Simulation summary

rev-vdW-DF2 run on D022-TiGa3 finished: volume = 15.6 Å³/atom [experiment: volume 15.67 Å³/atom (diffraction)]
r2SCAN meta-GGA run on hcp Re (space group P63/mmc), at 5 GPa finished: volume = 14.5 Å³/atom [experiment: Re (P63/mmc) at ambient pressure: volume 14.71 Å³/atom (diffraction)]
GGA-PBEsol run on vacancy-ordered double perovskite Cs2TeI6, at 1.5 GPa finished: volume = 39.7 Å³/atom
DFT-LDA run on NbTiN2 (space group P-6m2) finished: volume = 9.7 Å³/atom
DFT-LDA run on α-Ta2C (space group P-3m1) finished: volume = 13.3 Å³/atom [experiment: volume 13.77 Å³/atom (293 K, diffraction)]
GGA-PBEsol run on cubic TiH2, at 6 GPa finished: volume = 6.7 Å³/atom [experiment: TiH2 (Fm-3m) at ambient pressure: volume 7.25 Å³/atom (diffraction)]
MEAM (force field) run on face-centered cubic Li, +1.2% biaxial strain in the (110) plane finished: volume = 21.6 Å³/atom [experiment: unstrained Li (Fm-3m): volume 21.35 Å³/atom (diffraction)]
GGA-PBEsol run on RbO3Cl (space group R3m) finished: volume = 17.3 Å³/atom [experiment: volume 17.51 Å³/atom (diffraction)]
GGA-PBE run on rock-salt CaTe finished: volume = 32.6 Å³/atom [experiment: volume 31.93 Å³/atom (diffraction)]
GGA-PBEsol run on CaNi2As2 (space group I4/mmm) finished: volume = 16.0 Å³/atom
WC run on cubic Li2S, at 10 GPa finished: volume = 13.1 Å³/atom [experiment: Li2S (Fm-3m) at ambient pressure: volume 15.62 Å³/atom (diffraction)]
GGA-PBEsol run on PdS (space group P42/mmc) finished: volume = 18.5 Å³/atom [experiment: PdS (P42/m): volume 17.07 Å³/atom (diffraction)]
EAM (force field) run on bcc Ta, +0.75% biaxial strain in the (001) plane finished: volume = 18.1 Å³/atom [experiment: unstrained Ta (Im-3m): volume 18.01 Å³/atom (diffraction)]
PET-OMAD-S (machine-learned potential) run on alpha-NaAlO2 (space group R-3m) finished: volume = 9.5 Å³/atom
GGA-PBEsol run on B3 BeTe, +2.4% biaxial strain in the (110) plane finished: volume = 22.9 Å³/atom
PET-OMat-S (machine-learned potential) run on Ni3Si (space group Pm-3m), -1.6% uniaxial strain along [110] finished: volume = 10.6 Å³/atom
GGA-PBE run on AlN, +1.5% biaxial strain in the (0001) plane finished: volume = 10.9 Å³/atom [experiment: unstrained AlN (P63mc): volume 10.43 Å³/atom (diffraction)]
SevenNet-l3i5 (machine-learned potential) run on CsCl-type CoAl, +1.5% uniaxial strain along [110] finished: volume = 11.7 Å³/atom
GGA-PBEsol run on MgZnO2 (space group P4/mmm), -1.2% biaxial strain in the (001) plane finished: volume = 9.4 Å³/atom
SevenNet-0 (machine-learned potential) run on MgZn2O3 (space group P3m1), +0.5% uniaxial strain along [0001] finished: volume = 12.4 Å³/atom
DFT-LDA run on shandite Ni3Sn2S2, +1.2% uniaxial strain along [0001] finished: volume = 15.4 Å³/atom [experiment: unstrained Ni3Sn2S2 (R-3m): volume 16.25 Å³/atom (diffraction)]
r2SCAN meta-GGA run on gamma-TiAl (space group P4/mmm) finished: volume = 16.1 Å³/atom
GGA-PBEsol run on NaZnAs (space group P4/nmm) finished: volume = 20.0 Å³/atom
r2SCAN meta-GGA run on TiNbRu2 (space group P4/mmm) finished: volume = 15.1 Å³/atom